Computed values

crystal  space group  system  experimental value  method  remark  result
ordered Mg₀.₅HgZn₀.₅BeS₃  Cm  -  -  r2SCAN  -  volume 20.0 Å³/atom
La3ScS4  Cmmm  -  -  PBEsol  -  lowest optical phonon at the zone centre (negative if imaginary) 84.61 cm⁻¹; electron-phonon coupling constant λ 0.465; electrons' mean free path at 300 K 5.968 nm
Hf₅FeS₆ (hafnium iron sulfide)  P3̄1m  -  -  HSE06  not the ground state  magnetic moment 0.35 μB/atom
Cs₂AgRhF₆ (cesium silver rhodium fluoride)  Fm3̄m  on the lattice of Cs2KRhF6  -  PBEsol  without LO-TO splitting  highest zone-center phonon 458 cm-1
SbAsN₆  R3  +1% uniaxial strain along [11-20]  -  HSE06  -  theoretical smallest direct gap 1.904 eV
27R-SiC  R3m  -2% uniaxial strain along [0001]  unstrained SiC (27-layer polytype, R3m): volume = 10.34 Å³/atom (diffraction)  PET-OMat-S (machine-learned potential)  -  volume 10.3 Å³/atom
YRuIr intermetallic  Imma  -1.5% biaxial strain in the (001) plane  -  PBEsol  -  density of states within about 0.2 eV of the Fermi level 0.944 states/eV per atom; energy relative to the unstrained cell 5.735 meV/atom; mean in-plane stress, positive in tension -3.542 GPa
HfSn₂PtS₈ (hafnium tin platinum sulfide)  C2/m  -  -  HSE06  -  theoretical band gap 1.62 eV